DFT results

Within DFT-PBEsol, a 2D sheet of ordered In0.75Ga0.25S (biaxially strained in plane by +1%) (remark: doubtful) is found to have a hole mass (harmonic mean over directions) of 9.065 m_e.

SnSi7C8 (space group R3m) (+3.6% shear strain between [0001] and [1-100]) was studied in DFT-PBEsol, where its hole mass (harmonic mean over directions) equals 0.613 m_e, its energy relative to the unstrained cell equals 6.098 meV/atom and its shear stress equals 4.910 GPa.

Within PBE+D3(BJ)-ATM, rutile titanium dioxide (space group #136) (-0.8% [001] uniaxial strain) is found to have a hole mass (harmonic mean over directions) of 3.491 m_e, an energy relative to the unstrained cell of 0.834 meV/atom and a uniaxial stress, positive in tension of -3.095 GPa. Experimentally, unstrained TiO2 (anatase, I41/amd) has a hole mass of 0.8 m_e (298 K).

Within WC, ordered PbHf0.5Ti0.5O3 (space group #99) is found to have a hole mass (harmonic mean over directions) of 0.522 m_e.

SrHgO2 (strontium mercury oxide) (space group #62) was studied in DFT-r2SCAN, where its hole mass (harmonic mean over directions) equals 0.690 m_e.

Al4P2AsSb (space group Cm) (-3% uniaxial strain along [010]) was studied in DFT-PBE, where its hole mass (harmonic mean over directions) equals 0.253 m_e, its energy relative to the unstrained cell equals 7.375 meV/atom and its uniaxial stress, positive in tension equals -3.347 GPa.

Within DFT-PBE, rhombohedral AlBiO3 (space group R3c) is found to have a hole mass (harmonic mean over directions) of 1.698 m_e.

Within DFT-PBE, ordered SnGe0.5Si1.5N4 (space group #5) ((001) biaxial strain, ε = -1.6%) (remark: doubtful) is found to have a hole mass (harmonic mean over directions) of 1.427 m_e.

ordered MoS0.25Se1.75 (space group #156) ((0001) biaxial strain, ε = +0.5%) was studied in DFT-PBE, where its hole mass (harmonic mean over directions) equals 1.029 m_e.

Within DFT-PBE, ordered Al0.75Ga0.25As (space group #215) ((111) biaxial strain, ε = +3%) is found to have a hole mass (harmonic mean over directions) of 0.154 m_e, an energy relative to the unstrained cell of 18.72 meV/atom and a mean in-plane stress, positive in tension of 4.034 GPa.

CdSn2O3 (cadmium tin oxide) (space group #12) (+2.4% [010] uniaxial strain) was studied in r2SCAN+D3(BJ)-ATM, where its hole mass (harmonic mean over directions) equals 1.259 m_e, its energy relative to the unstrained cell equals 4.733 meV/atom and its uniaxial stress, positive in tension equals 3.591 GPa.

Within DFT-PBEsol, MgCaO2 (magnesium calcium oxide) (space group #166) ((11-20) biaxial strain, ε = -2%) is found to have a hole mass (harmonic mean over directions) of 0.861 m_e, an energy relative to the unstrained cell of 8.659 meV/atom and a mean in-plane stress, positive in tension of -5.972 GPa.

spinel MgRh2O4 (-3% [001] uniaxial strain) was studied in DFT-PBEsol (remark: doubtful), where its hole mass (harmonic mean over directions) equals 5.234 m_e.

Within DFT-r2SCAN, KLaTi2O6 (potassium lanthanum titanium oxide) (space group #25) is found to have a hole mass (harmonic mean over directions) of 1.393 m_e.

chalcopyrite copper gallium telluride was studied in PBEsol+D3, where its hole mass (harmonic mean over directions) equals 0.119 m_e. As measured, CuGaTe2 (I-42d) has a hole mass of 0.65 m_e (powder, doped, 300 K, density-of-states mass from measured Seebeck and Hall data).

Within WC, Cd1 Ga2 Ge1 O8 Zn2 (space group #8) is found to have a hole mass (harmonic mean over directions) of 2.200 m_e.